Simulation summary

Formula & Symmetry & Case & Functional & Remark & Result & lab value \\
\hline
PbSnSTe & C2/m & -1% strain applied along the [010] axis & DFT-LDA & - & volume 27.2 Å3/atom & - \\
Bi3SbSe3Te3 & - & sheet & WC & - & E_vac − E_VBM 5.40 eV & - \\
TaReSe3Te & P3m1 & under an applied pressure of 6 GPa & PBE+D3(BJ) & - & a-axis lattice constant 3.339 Å; unit cell dimension c 12.10 Å; D_calc 10.40 g/cm^3; nearest-neighbor distance averaged over all atoms 2.566 Å; minimum first-shell coordination distance d_min of Re 2.510 Å; longest Re–X distance (X = first-shell neighbor) 2.515 Å & - \\
elpasolite CLYC & - & - & DFT (PBEsol) & - & volume 27.8 Å3/atom & volume = 28.82 Å³/atom (diffraction) \\
ordered Hg0.5Zn0.5S & P3m1 & -0.8% strain applied along the [0001] axis & Stillinger-Weber (force field) & - & minimum optical phonon frequency ω_min at the Γ point (imaginary modes negative) 78.01 cm⁻¹ & - \\
Na2TaNbO6 & R3 & - & r2SCAN meta-GGA & - & electron band mass 0.75 m0 & - \\
ordered Mg0.5Zn0.5O & R3m & under biaxial strain of +2.4% in the (0001) plane, other dimensions fixed & rigid-ion Morse (force field) & - & E(ε) − E(0) 12.59 meV per atom; direction-averaged in-plane stress σ_ip (positive for tension) 6.696 GPa & - \\
TaRuCoAl & P4mm & - & DFT (PBEsol) & - & minimum optical phonon frequency ω_min at the Γ point (imaginary modes negative) 143.1 cm⁻¹ & - \\
SnWO5 & Pc & - & HSE06@PBE & - & calculated direct gap E_g,dir 3.022 eV & - \\
TaGe & F-43m & - & DFT (PBE) & - & volume 25.1 Å3/atom & - \\
CuZr & Pm-3m & -0.5% uniaxial strain along [110] & DFT (PBEsol) & - & D_calc 7.670 g/cm^3; nearest-neighbor distance averaged over all atoms 2.789 Å; minimum first-shell coordination distance d_min of Zr 2.789 Å; longest Zr–X distance (X = first-shell neighbor) 2.795 Å; mean transverse strain ε_trans 0.204 % & unstrained CuZr (amorphous): density = 7.404 g/cm³ \\
Ba2PbSnO6 & Fm-3m & - & DFT (PBE) & without LO-TO splitting & highest optical phonon frequency at Γ 659 cm⁻¹ & - \\